Calculated properties

Compound & Space group & Case & Theory & Remark & Result & lab value \\
\hline
rhombohedral HgSeSnTe & R3m, #160 & - & DFT-HSE06 & - & calculated electronic band gap 0.0 eV & - \\
In3GaP4 & P-43m & - & DFT-PBEsol & without LO-TO splitting & highest phonon wavenumber at q = 0 (without LO–TO splitting) 327 1/cm & - \\
cubic AsCoZr & F$\bar{4}$3m, #216 & - & DFT-PBE & without LO-TO splitting & highest phonon wavenumber at q = 0 (without LO–TO splitting) 245 1/cm & - \\
tetragonal Co$_2$GdGeSi & I4mm, #107 & - & DFT-PBE & - & crystal density 8.065 g/cm3; mean nearest-neighbour distance 2.442 Å; length of lattice vector a 3.933 Å; lattice constant c 10.01 Å; mean distance d$_{avg}$ of the 22 nearest atoms from the Gd site 3.325 Å & - \\
hexagonal CoRuSn$_2$ & P6/mmm, #191 & - & DFT-PBEsol & - & ΔH$_f$ -0.1 eV/atom & - \\
monoclinic ordered In$_{0.25}$Ga$_{0.75}$P & Cm, #8 & - & DFT-r2SCAN & - & calculated electronic band gap 1.5 eV & - \\
orthorhombic AuNiSn$_8$ & C222, #21 & -1% biaxial strain in the (001) plane & DFT-PBE & - & electronic density of states near the Fermi level (within about 0.2 eV) 0.416 states/eV per atom; energy difference ΔE with respect to the unstrained lattice 1.789 meV/atom; average in-plane stress (σ$_{xx}$ + σ$_{yy}$)/2 (tensile > 0) -1.176 GPa & - \\
trigonal ordered AlSb$_{0.75}$As$_{0.25}$ & P3m1, #156 & - & PET-MAD-S 1.6 (machine-learned potential) & - & volume 28 A^3/atom & - \\
monoclinic S$_2$Se$_4$Zr$_3$ & C2/m, #12 & - & r2SCAN+D3(BJ)-ATM & - & ΔH$_f$ -1.7 eV/atom & - \\
trigonal AsIn$_3$P$_2$ & P3m1, #156 & - & DFT-HSE06 & - & calculated electronic band gap 0.5 eV & - \\
monoclinic CdNiPt$_2$ & C2/m, #12 & +1% biaxial strain in the (010) plane & MACE-MPA-0 (machine-learned potential) & - & volume 16 A^3/atom & - \\
cubic H$_3$MgTl & Pm$\bar{3}$m, #221 & +3% biaxial strain in the (110) plane, other dimensions held & DFT-PBE & without LO-TO splitting & highest phonon wavenumber at q = 0 (without LO–TO splitting) 1040 1/cm & - \\
hexagonal ordered Ba$_{0.5}$Sr$_{0.5}$Au$_5$ & P6/mmm, #191 & - & WC & - & electronic density of states near the Fermi level (within about 0.4 eV) 0.360 states/eV per atom & - \\
CrSi2-type Ge$_2$Ta & - & +1% uniaxial strain along [0001] & DFT-PBEsol & - & volume 16 A^3/atom & unstrained Ge2Ta (P6222): volume = 15.79 Å³/atom (diffraction) \\
trigonal Al$_{10}$NbTi & P312, #149 & - & DFT-PBE & - & ΔH$_f$ -0.2 eV/atom & - \\
rhombohedral AlH$_3$ & R$\bar{3}$c, #167 & -2.4% biaxial strain in the (0001) plane, other dimensions held & DFT (LDA) & doubtful & m$_h$* (harmonic average over directions) 0.937 m0 & - \\